Simulation summary

Within r²SCAN, Ge incorporated on the Te sublattice in 1T-TiTe$_{2}$ (1 of 18 replaced) is found to have an electronic density of states near the Fermi level (within about 0.4 eV) of 0.436 states/eV per atom.

hexagonal MnCoGe (P6$_{3}$/mmc) was studied in r2SCAN+rVV10, where its electronic density of states near the Fermi level (within about 0.4 eV) equals 0.468 states/eV per atom, its spin polarization ratio near the Fermi energy equals -7.99 % and its largest local spin magnetic moment μ$_{spin}$ equals 3.654 μB. As measured, it has an ordered moment of 2.4 μB (hexagonal Ni2In-type, for Mn, NMR).

Within HSE06, Nb substituting for Ti in Zr3Ti2Sb3 (P63/mcm) (1 in 8) is found to have an electronic density of states near the Fermi level (within about 0.4 eV) of 0.663 states/eV per atom.

Within r2SCAN-L, Ir$_{2}$PtCo$_{3}$ (P4/mmm) is found to have an electronic density of states near the Fermi level (within about 0.4 eV) of 1.200 states/eV per atom, a spin polarization ratio near the Fermi energy of -16.29 % and a largest local spin magnetic moment μ$_{spin}$ of 1.622 μB.